{"compound": "cubic Mo3 Ti1(110)", "space_group": "Fm-3m", "system": "film thickness 6.6 Å", "method": "r2SCAN", "WF [eV]": 4.63}
{"compound": "rhombohedral Ge2 Hf1 N8 Si3", "space_group": "R-3m", "system": "neutral native nitrogen interstitial (N_i), 28 atoms/cell", "method": "AM05", "computed energy gap between occupied and unoccupied states [eV]": 0.000}
{"compound": "WRu2", "space_group": "I41/amd", "system": "(001) surface, 17.6 Å film", "method": "WC", "remark": "doubtful: it includes the strain energy of another functional's geometry", "E_surf [J m-2]": 3.64}
{"compound": "Ag2 Cu3", "system": "(101)-cut slab, roughly 8 Å in thickness, outermost Ag sites occupied by Ir", "method": "HSE06", "computed band gap [eV]": 0.00}
{"compound": "tetragonal P4 Si1 Sn1 Zn2", "space_group": "I-4", "system": "phosphorus-site selenium (Se_P), 1 out of 16", "method": "LDA", "computed maximum gap around the Fermi energy [eV]": 0.869, "computed energy gap between occupied and unoccupied states [eV]": 0.000}
{"compound": "rhombohedral Al9 Ca1 Sr4", "space_group": "R-3m", "system": "neutral oxygen interstitial defect (O_i), 28-site supercell, all Δμ = 0 relative to the elemental phases", "method": "PBEsol", "formation energy [eV]": -4.40}
{"compound": "rhombohedral Mg1 S2 Sc1", "space_group": "R-3m", "method": "PET-MAD-S 1.6 (machine-learned potential)", "remark": "without LO-TO splitting", "highest phonon wavenumber at q = 0 (without LO–TO splitting) [cm^-1]": 318}
{"compound": "CeRuAsO", "space_group": "P4/nmm", "system": "(101) surface, 3.6 Å film", "method": "PET-OMat-S (machine-learned potential)", "E_surf [J m-2]": 1.08}
{"compound": "rhombohedral C1 Cr2 Ga1(11-20)", "space_group": "R-3m", "system": "film thickness 4.3 Å", "method": "r2SCAN", "remark": "doubtful: it includes the strain energy of another functional's geometry", "E_surf [J m-2]": 2.24}
{"compound": "Ag3GaAl2", "space_group": "Pmmn", "system": "(010) surface, 17.5 Å film", "method": "PBEsol", "WF [eV]": 4.10}
{"compound": "tetragonal Ca1 N1 Rh1(110)", "space_group": "P4/mmm", "system": "film thickness 12.6 Å", "method": "HSE06", "electronic density of states near the Fermi level (within about 0.2 eV) [states/eV per atom]": 0.289}
{"compound": "tetragonal Co2 Y2 Zn1", "space_group": "P4/mbm", "system": "zinc-site gallium (Ga_Zn), 1 out of 6", "method": "PBEsol", "remark": "doubtful: the cells may be in different spin or electronic states, so their differences needn't come from the stated change", "substitutional energy [eV]": -0.66}
{"compound": "monoclinic Ge1 Li2 S4 Sn1", "space_group": "Cm", "method": "r2SCAN+rVV10", "computed maximum gap around the Fermi energy [eV]": 2.221, "computed energy gap between occupied and unoccupied states [eV]": 2.221}
{"compound": "TiNbV4", "space_group": "F-43m", "system": "neutral V-on-Nb antisite, 24-atom cell, from the pure elements", "method": "BEEF-vdW", "remark": "doubtful: it includes the strain energy of another functional's geometry", "formation energy [eV]": 0.48}
{"compound": "γ2-Mn5Al8", "space_group": "R3m", "expt.": "a = 12.63, c = 7.933 Å (powder diffraction)", "method": "r2SCAN", "unit-cell parameter a [Å]": 12.82, "c-axis lattice parameter [Å]": 7.845}
{"compound": "cubic Al1 Mn1(110)", "space_group": "Pm-3m", "system": "film thickness 18.5 Å", "method": "HSE12s", "computed band gap [eV]": 0.00}
{"compound": "monoclinic Nb3 Ta1 W8", "space_group": "Cm", "method": "PBEsol", "average volume per atom [Å³ per atom]": 16.2}
{"compound": "monoclinic Ag1 Au8 Pd2(001)", "space_group": "C2/m", "system": "film thickness 12.3 Å", "method": "optB88-vdW", "WF [eV]": 4.94}
{"compound": "tetragonal Al2 Ru1 Sc3", "space_group": "P4/mmm", "system": "ruthenium-site iron (Fe_Ru), 1 out of 4", "method": "HSE06", "electronic density of states near the Fermi level (within about 0.4 eV) [states/eV per atom]": 0.275}
{"compound": "orthorhombic Cu2 O3(010)", "space_group": "Fdd2", "system": "film thickness 5.9 Å", "method": "HISS", "computed band gap [eV]": 2.01}
{"compound": "tetragonal N7 Nb4 Ta3", "space_group": "I4/mmm", "method": "rev-vdW-DF2", "electronic density of states near the Fermi level (within about 0.4 eV) [states/eV per atom]": 0.442}
{"compound": "monoclinic In1 Pt2 Sr2(010)", "space_group": "C2/c", "system": "film thickness 5.9 Å", "method": "vdW-DF2", "computed band gap [eV]": 0.00}
{"compound": "ZrTeS4", "space_group": "C2/m", "system": "sheet, 1 layer", "method": "rVV10", "valence band maximum below the vacuum level [eV]": 6.29}
{"compound": "Au2In", "space_group": "I4/mcm", "system": "(101) surface, 9.1 Å film", "method": "HSE12s", "remark": "doubtful: it includes the strain energy of another functional's geometry", "E_surf [J m-2]": 0.70}